Simulation summary

r²SCAN run on BeAl7Ta16O48 (Cmmm) finished: volume = 10.7 Å³ per atom
r²SCAN+rVV10 run on SnS (P-4), no spin finished: volume = 25.6 Å³ per atom [experimental value: SnS (Pnma): volume 24.19 Å³/atom (diffraction)]
rev-vdW-DF2 run on Ge2As2Te5 (P63mc) finished: volume = 28.2 Å³ per atom
r²SCAN run on YAu2 (I4/mmm) finished: volume = 20.9 Å³ per atom
HSE06+D3 run on CuCl2 (Pnnm) finished: volume = 21.2 Å³ per atom [experimental value: CuCl2 (C2/m): volume 21.92 Å³/atom (diffraction)]
HSE06 run on Li3Cu2Al5Se4S6 (C222) finished: volume = 20.4 Å³ per atom
r²SCAN+rVV10 run on W2Tc2O13 (P-1) finished: volume = 12.4 Å³ per atom
r²SCAN+rVV10 run on ordered AgBiSe0.5S1.5 (Imm2) finished: volume = 22.7 Å³ per atom
HSE06 run on Ca7CuV4O12 (P3m1) finished: volume = 12.1 Å³ per atom
r²SCAN run on Zn2Rh3O8 (R-3m) finished: volume = 11.3 Å³ per atom
r²SCAN run on Sc3SiTe2 (C2/m) finished: volume = 23.9 Å³ per atom
r²SCAN run on Ca16Pt7 (Fm-3m) finished: volume = 29.5 Å³ per atom
r²SCAN run on In18RuMoReO36 (P3) finished: volume = 12.3 Å³ per atom
r²SCAN run on SrIr4Al2Si2 (I4/mmm) finished: volume = 15.8 Å³ per atom
r²SCAN+rVV10 run on NaTa6Nb2Ge8Sb8 (P4/nmm) finished: volume = 19.4 Å³ per atom
r²SCAN run on ZnAlAsTe (Pmn2_1) finished: volume = 25.5 Å³ per atom